Computed values

compound & symmetry & system & method & remark & result & lab value \\
\hline
cubic Ti₆ZnGa & Pm3̄, no. 200 & - & PET-OMat-S (machine-learned potential) & - & atomic volume 16.2 Å3/atom & - \\
HfZrVTe6 & Cm & spins ferromagnetic & HSEsol & - & computed E_gap 0.00 eV & - \\
monoclinic MoTaSnS₆ & Cm, no. 8 & - & OFR2 & - & electronic DOS in a window of about ±0.2 eV centered on the Fermi energy 0.368 states/eV per atom & - \\
tetragonal Ti₂Ta₂N₃ & I4/mmm, no. 139 & on the lattice of Ti2W2N3 & DFT-r2SCAN & - & electronic DOS in a window of about ±0.2 eV centered on the Fermi energy 0.444 states/eV per atom & - \\
rhombohedral Mg₃Hg₅S₈ & R3m, no. 160 & - & DFT-r2SCAN & - & directional harmonic mean hole mass ⟨1/mh*⟩⁻¹ 0.376 m_e & - \\
trigonal CdZnSi₂O₆ & P3m1, no. 156 & - & OFR2 & doubtful: the gap is so narrow that the bands may be inverted & directional harmonic mean hole mass ⟨1/mh*⟩⁻¹ 0.747 m_e & - \\
orthorhombic MoS₃ (molybdenum(VI) sulfide) & Pbcn, no. 60 & - & PET-MAD-S 1.6 (machine-learned potential) & doubtful: it relaxed to a cell whose proportions differ from the given one's by over 8% & atomic volume 22.0 Å3/atom & - \\
tetragonal Cu₉AuSn₂ & P4/mmm, no. 123 & - & BLYP & - & computed E_gap 0.00 eV & - \\
rhombohedral LuBiO₂ & R3̄m, no. 166 & - & DFT-r2SCAN & - & enthalpy of formation -2.60 eV atom⁻¹ & - \\
MnFeAu4Pd3 & P-1 & P-1 order with 67% unlike pairs & PET-OMat-S (machine-learned potential) & - & energy per atom referenced to the Cm atomic arrangement -0.212 meV/atom & - \\
tetragonal Hf₄Fe₃Pt & P4/mmm, no. 123 & - & DFT-PBEsol & - & electronic DOS in a window of about ±0.2 eV centered on the Fermi energy 0.549 states/eV per atom & - \\
cubic Ti₈V₃CrIr₄ & Pm3̄m, no. 221 & - & DFT-r2SCAN & - & enthalpy of formation -0.66 eV atom⁻¹ & - \\
monoclinic LiSeAsS & Cm, no. 8 & - & HSE03 & - & computed lowest direct bandgap 0.917 eV & - \\
trigonal La₃Y₂LuO₉ & P3m1, no. 156 & - & DFT-r2SCAN & doubtful & directional harmonic mean hole mass ⟨1/mh*⟩⁻¹ 4.928 m_e & - \\
trigonal Hf₃Pt₂NiGe₃ & P3m1, no. 156 & - & DFT-PBEsol & - & elastic modulus C13 105.2 GPa; elastic modulus C33 274.2 GPa; elastic modulus C44 66.56 GPa; VRH Poisson's ratio 0.309; polycrystalline longitudinal elastic wave velocity vl 4.551 km/s; polycrystalline transverse sound velocity 2.392 km/s & - \\
hexagonal Pt₂Zn₄GaSi & P6̄m2, no. 187 & - & DFT-PBEsol & - & atomic volume 15.1 Å3/atom & - \\
monoclinic Ag₉Cu & C2/m, no. 12 & -1% uniaxial strain along [001] & optB88-vdW & - & electronic DOS in a window of about ±0.2 eV centered on the Fermi energy 0.248 states/eV per atom & - \\
tetragonal Ta₂MoPd₉ & P4/mmm, no. 123 & +1.2% biaxial strain in the (001) plane & DFT-PBEsol & - & computed E_gap 0.00 eV & - \\
cubic Cr₃Ir & Pm3̄n, no. 223 & -1.5% biaxial strain in the (001) plane & PET-OMat-S (machine-learned potential) & - & atomic volume 12.4 Å3/atom & unstrained Cr3Ir (Pm-3n): volume = 12.71 Å³/atom (diffraction) \\
tetragonal BeMnS₂ & I4̄2d, no. 122 & - & DFT (LDA) & doubtful & electron effective mass 2.86 m_e & - \\
tetragonal FeCoNi₂ & I4/mmm, no. 139 & - & PET-OMat-S (machine-learned potential) & - & elastic modulus C44 127.8 GPa; VRH Poisson's ratio 0.298 & - \\
tetragonal calcium titanium trioxide & I4/mcm, no. 140 & +2.4% uniaxial strain along [100] & DFT-PBEsol & - & strain-induced change in total energy 4.462 meV/atom; applied uniaxial stress (σ > 0 for tension) 5.602 GPa & - \\
tetragonal Ba₂SrHf₃O₉ & P4/mmm, no. 123 & at 6 GPa & DFT (LDA) & - & computed E_gap 3.60 eV & - \\
monoclinic Ta₂Hf₃CrN₆ & C2/m, no. 12 & - & PET-OMat-S (machine-learned potential) & - & atomic volume 11.2 Å3/atom & - \\